DFT results

At the GGA-PBEsol level, Nb$_{2}$MoRu$_{4}$Cu [P4/mmm, tetragonal] shows a density of electronic states g(E) within roughly 0.2 eV on either side of the Fermi level of 0.622 states/eV per atom, an isotropic shear modulus μ (Hill approximation) of 67.47 GPa, an aggregate Young's modulus Y (VRH) of 186.5 GPa, a C$_{11}$ of 400.4 GPa, a C$_{12}$ of 141.8 GPa and a C$_{13}$ of 244.6 GPa. According to r²SCAN+SOC, IrRh [P-6m2] has a density of electronic states g(E) within roughly 0.2 eV on either side of the Fermi level of 1.369 states/eV per atom. According to HISS, L10 manganese aluminum has a density of electronic states g(E) within roughly 0.2 eV on either side of the Fermi level of 0.313 states/eV per atom, a spin polarization around the Fermi energy of -8.03 % and a highest spin moment of any atom of 4.342 μ_B. Experiment gives MnAl (τ, P4/mmm) an ordered moment of 1.94 μB (for Mn). According to HSE06, AgCu$_{7}$ [P4/mmm, tetragonal] has a density of electronic states g(E) within roughly 0.2 eV on either side of the Fermi level of 0.230 states/eV per atom. At the rSCAN level, ZrNiP [P-6m2] shows a density of electronic states g(E) within roughly 0.2 eV on either side of the Fermi level of 0.574 states/eV per atom and a mean magnitude of the group velocity on the Fermi surface of 4.008 10⁵ m/s. According to HISS, Zn$_{4}$Si [Im-3m, cubic] (on the lattice of Au4Si) has a density of electronic states g(E) within roughly 0.2 eV on either side of the Fermi level of 0.275 states/eV per atom. At the r²SCAN level, hcp gold (started as hcp) shows a density of electronic states g(E) within roughly 0.2 eV on either side of the Fermi level of 0.278 states/eV per atom, a mean magnitude of the group velocity on the Fermi surface of 14.00 10⁵ m/s, a directionally averaged bare plasma frequency of 9.110 eV, an intraband plasma energy for polarisation parallel to the basal plane of 9.169 eV, a ħω_p,c of 8.990 eV and a direction-averaged ρλ of 8.447 10⁻¹⁶ Ω m². Experiment gives Au (Fm-3m) a plasma energy of 9.1 eV (Drude plasma energy), a plasma energy of 9 eV and a plasma energy of 8.6 eV (Drude fit to optical data). According to r²SCAN+rVV10, YFe$_{2}$P$_{2}$ [I4/mmm, tetragonal] has a density of electronic states g(E) within roughly 0.2 eV on either side of the Fermi level of 0.367 states/eV per atom. According to HSE06, LaPtAs [I41md] (+3% biaxial strain in the (110) plane, other dimensions held) has a density of electronic states g(E) within roughly 0.2 eV on either side of the Fermi level of 0.329 states/eV per atom, an energy difference ΔE with respect to the unstrained lattice of 31.28 meV atom⁻¹ and an average in-plane normal stress (+ tensile, − compressive) of 6.836 GPa. According to r²SCAN, Pt2CuGa2 [P-3m1] has a density of electronic states g(E) within roughly 0.2 eV on either side of the Fermi level of 0.357 states/eV per atom. At the r²SCAN+SOC level, In2AlP2Sb [P3m1] shows a density of electronic states g(E) within roughly 0.2 eV on either side of the Fermi level of 0.020 states/eV per atom. At the r²SCAN level, Ta2WReP4 [P-6m2] shows a density of electronic states g(E) within roughly 0.2 eV on either side of the Fermi level of 0.443 states/eV per atom. According to HSE06, NbMoN [P4/nmm, tetragonal] (-2% biaxial strain in the (001) plane) has a density of electronic states g(E) within roughly 0.2 eV on either side of the Fermi level of 0.208 states/eV per atom, an energy difference ΔE with respect to the unstrained lattice of 22.26 meV atom⁻¹ and an average in-plane normal stress (+ tensile, − compressive) of -15.26 GPa. At the GGA-PBEsol level, RuCuP [F-43m, cubic] shows a density of electronic states g(E) within roughly 0.2 eV on either side of the Fermi level of 0.472 states/eV per atom, a mean magnitude of the group velocity on the Fermi surface of 6.265 10⁵ m/s, an isotropic shear modulus μ (Hill approximation) of 68.59 GPa, an aggregate Young's modulus Y (VRH) of 185.9 GPa, a C$_{11}$ of 305.3 GPa and a C$_{12}$ of 169.0 GPa. According to SCAN+rVV10, gold diantimonide [Pnnm, orthorhombic] has a density of electronic states g(E) within roughly 0.2 eV on either side of the Fermi level of 0.433 states/eV per atom. According to r²SCAN+rVV10, TiOsIrIn [F-43m, cubic] has a density of electronic states g(E) within roughly 0.2 eV on either side of the Fermi level of 0.197 states/eV per atom and a mean magnitude of the group velocity on the Fermi surface of 1.639 10⁵ m/s. At the optB88-vdW level, LiZrCu4 [F-43m] (+4.5% shear strain between [110] and [001]) shows a density of electronic states g(E) within roughly 0.2 eV on either side of the Fermi level of 0.591 states/eV per atom, an energy difference ΔE with respect to the unstrained lattice of 5.197 meV atom⁻¹ and a shearing stress (τ) of 2.563 GPa. According to r²SCAN, L10 FePt [P4/mmm] (on the lattice of RuPt) has a density of electronic states g(E) within roughly 0.2 eV on either side of the Fermi level of 0.596 states/eV per atom, a mean magnitude of the group velocity on the Fermi surface of 5.724 10⁵ m/s, a spin polarization around the Fermi energy of -50.28 % and a highest spin moment of any atom of 3.302 μ_B. In the lab, FePt (P4/mmm) shows an ordered moment of 2.8 μB (for Fe, by neutron diffraction, on a bulk sample). According to r²SCAN, Au$_{2}$AgSn [P4/mmm, tetragonal] has a density of electronic states g(E) within roughly 0.2 eV on either side of the Fermi level of 0.269 states/eV per atom and a mean magnitude of the group velocity on the Fermi surface of 10.41 10⁵ m/s. At the r²SCAN level, ordered Hf$_{0.2}$Zr$_{0.8}$ [Immm, orthorhombic] (-1% biaxial strain in the (010) plane) shows a density of electronic states g(E) within roughly 0.2 eV on either side of the Fermi level of 0.806 states/eV per atom, an energy difference ΔE with respect to the unstrained lattice of 3.010 meV atom⁻¹ and an average in-plane normal stress (+ tensile, − compressive) of -2.133 GPa. According to rSCAN, In2AlNAs2 [P3m1] has a density of electronic states g(E) within roughly 0.2 eV on either side of the Fermi level of 0.083 states/eV per atom. According to HSE06, V4CoZn [P4/mmm] has a density of electronic states g(E) within roughly 0.2 eV on either side of the Fermi level of 0.790 states/eV per atom. According to LDA, GaB$_{3}$As$_{3}$Sb [Cm, monoclinic] has a density of electronic states g(E) within roughly 0.2 eV on either side of the Fermi level of 0.104 states/eV per atom. According to r²SCAN, LiYCu$_{4}$ [F-43m, cubic] has a density of electronic states g(E) within roughly 0.2 eV on either side of the Fermi level of 0.621 states/eV per atom. At the HSE06 level, PtRhCu$_{6}$ [P4/mmm, tetragonal] shows a density of electronic states g(E) within roughly 0.2 eV on either side of the Fermi level of 0.400 states/eV per atom. According to HSEsol, LaScPt$_{2}$Zn [I-4m2, tetragonal] (-1.5% biaxial strain in the (001) plane) has a density of electronic states g(E) within roughly 0.2 eV on either side of the Fermi level of 0.477 states/eV per atom, an energy difference ΔE with respect to the unstrained lattice of 3.865 meV atom⁻¹ and an average in-plane normal stress (+ tensile, − compressive) of -2.297 GPa. At the GGA-PBEsol level, SnPb$_{3}$Ge$_{4}$ [P3m1, trigonal] shows a density of electronic states g(E) within roughly 0.2 eV on either side of the Fermi level of 0.276 states/eV per atom. According to LDA+SOC, TlIrTe$_{2}$ [P-3m1, trigonal] has a density of electronic states g(E) within roughly 0.2 eV on either side of the Fermi level of 0.326 states/eV per atom and a mean magnitude of the group velocity on the Fermi surface of 4.796 10⁵ m/s. At the LDA level, YZnIn$_{5}$ [P4/mmm, tetragonal] shows a density of electronic states g(E) within roughly 0.2 eV on either side of the Fermi level of 0.390 states/eV per atom. At the LDA level, Au$_{2}$AgZn [Cmmm, orthorhombic] shows a density of electronic states g(E) within roughly 0.2 eV on either side of the Fermi level of 0.288 states/eV per atom and a mean magnitude of the group velocity on the Fermi surface of 9.549 10⁵ m/s. According to LDA, ordered Sn$_{0.5}$Ge$_{0.5}$ [P-6m2, hexagonal] (-3% uniaxial strain along [0001], other dimensions held) has a density of electronic states g(E) within roughly 0.2 eV on either side of the Fermi level of 0.055 states/eV per atom, an energy difference ΔE with respect to the unstrained lattice of 10.40 meV atom⁻¹ and a uniaxial stress (+ tensile, − compressive) of -4.039 GPa. According to MVS, PrIrPt [Imma, orthorhombic] has a density of electronic states g(E) within roughly 0.2 eV on either side of the Fermi level of 0.892 states/eV per atom, a spin polarization around the Fermi energy of 37.88 % and a highest spin moment of any atom of 2.017 μ_B.